{"formula": "copper iron antimonide (CuFeSb)", "sg": "R-3m", "xc": "PBEsol+DMFT", "largest lasting moment of a d shell in the paramagnet [μB]": 1.069, "largest instantaneous moment of a d shell [μB]": 2.007}
{"formula": "Ge6SSeTe4", "sg": "P3m1", "case": "substitutional Cl on the S site (Cl_{S}), sublattice concentration 1/4", "xc": "LDA", "remark": "doubtful: it includes the strain energy of another functional's geometry", "substitution energy [eV]": 0.06}
{"formula": "intermetallic Ca4Ag2ZnGa", "sg": "R-3m", "xc": "r2SCAN", "lattice constant a [Å]": 5.183, "lattice constant c [Å]": 25.50, "density [g/cm³]": 4.292, "mean distance to the nearest neighbour [Å]": 3.165, "shortest distance between two atoms [Å]": 3.159}
{"formula": "gadolinium pyrosilicate", "sg": "C2/m", "case": "substitutional In on the Si site (In_{Si}), sublattice concentration 1/6", "xc": "PBEsol", "net spin moment of the cell [μB]": 41, "largest spin moment on one atom [μB]": 6.832}
{"formula": "ilmenite-type zinc metastannate", "case": "(0001) surface, 18.7 Å thick", "xc": "PBEsol", "electron affinity [eV]": 5.25}
{"formula": "Hf6CN5", "sg": "R-3", "xc": "r2SCAN", "density of states within about 0.4 eV of the Fermi level [states/eV per atom]": 0.209}
{"formula": "Pd4InGa5", "sg": "Cm", "xc": "PBEsol", "density of states within about 0.4 eV of the Fermi level [states/eV per atom]": 0.274, "energy of mixing from Pd2In3 and Pd2Ga3 in the P-3m1 structure [meV/atom]": 9.844}
{"formula": "CdZnGeO4", "sg": "Cm", "case": "neutral Cd vacancy defect (Vac_{Cd}) (5-fold site), cell size N_atoms = 28", "xc": "r2SCAN", "mean outward shift of the defect site's first shell of neighbours [Å]": 0.148, "largest shift of a host atom [Å]": 0.531}
{"formula": "ferroelectric LN", "sg": "R3c", "xc": "HSE06", "volume [Å³ per atom]": 10.5, "experiment": "volume 10.62 Å³/atom (300 K, diffraction)"}
{"formula": "zirconium tungsten nitride (ZrWN2)", "sg": "P-6m2", "case": "substitutional O on the N site (O_{N}) (next to 2 W and 3 Zr), sublattice concentration 1/16", "xc": "PBEsol", "substitution energy [eV]": -1.15}
{"formula": "In3P2As", "sg": "P1", "case": "substitutional Si on the P site (Si_{P}) (site 1 of 3), sublattice concentration 1/12", "xc": "r2SCAN", "remark": "doubtful", "substitution energy [eV]": 1.80}
{"formula": "TaCoGe", "sg": "Pnma", "xc": "BLYP", "remark": "doubtful: it includes the strain energy of another functional's geometry", "formation energy [eV per atom]": -0.15}